DFT results

α-NbO(PO4)
functional: r2SCAN meta-GGA
average volume per atom: 12.1 Å³/atom
experiment: volume = 11.97 Å³/atom (diffraction)

Ga2TeS2 in #109
functional: r2SCAN meta-GGA
average volume per atom: 26.1 Å³/atom

Na3PO4 in #114
functional: r2SCAN meta-GGA
average volume per atom: 12.0 Å³/atom

K2ZnS2 in #72
functional: r2SCAN meta-GGA
average volume per atom: 26.2 Å³/atom

A-type Eu2O3
functional: r2SCAN meta-GGA
average volume per atom: 14.3 Å³/atom
experiment: Eu2O3 (Ia-3): volume = 16.05 Å³/atom (diffraction)

rock-salt ThSe
functional: r2SCAN meta-GGA
average volume per atom: 26.2 Å³/atom
experiment: volume = 25.19 Å³/atom (diffraction)

LaYF6 in #174
functional: r2SCAN meta-GGA
average volume per atom: 14.9 Å³/atom

WSeBr in #216
functional: r2SCAN+rVV10
average volume per atom: 21.9 Å³/atom

OsRh5P3 in #119
functional: r2SCAN meta-GGA
average volume per atom: 14.0 Å³/atom

InTiSBr5 in #7
functional: r2SCAN+rVV10
average volume per atom: 28.4 Å³/atom

Ac8(AsO3)7(AsO4) in #1
functional: r2SCAN meta-GGA
average volume per atom: 16.2 Å³/atom

BaYPb in #139
functional: DFT (PBE)
average volume per atom: 38.5 Å³/atom